Simulation summary

crystal; space group; theory; computed band gap [eV]; experimental value
GaAsO4; I-4; HSE06; 5.69; -
Ba2TiPoO6; Fm-3m; HSE06; 3.37; -
tetragonal Cd4Hf3Sc; I4/mmm; r2SCAN; 0.00; -
Y2Sc4TlPbC2; I4/mmm; r2SCAN; 0.00; -
monoclinic Nb2AgLiO6; Cc; r²SCAN+rVV10; 2.05; -
monoclinic SnLi8O6; Cm; HSE06; 4.07; -
monoclinic SbB3O6; C2; HSE06; 5.25; -
Cs6Tl4Ca5Cl20; Imm2; r²SCAN+rVV10; 3.65; -
rhombohedral TiMg2GeO6; R3; G0W0 with spin-orbit coupling; 5.86; -
cubic PdGeS; P213; HSE06; 0.57; -
cubic NiLi2Si; F-43m; r2SCAN; 0.00; -
Cd2P3Cl; C2/c; an optimally tuned hybrid with spin-orbit coupling; 2.39; band gap = 1.87 eV (powder)
trigonal BaKCl3; P3m1; HSE06; 6.48; -
CsSeO2F; P21/m; HSE06; 4.91; -
KCuTe; P63/mmc; HSE06; 1.74; -
RbHgBr3; R-3c; HSE06; 0.57; -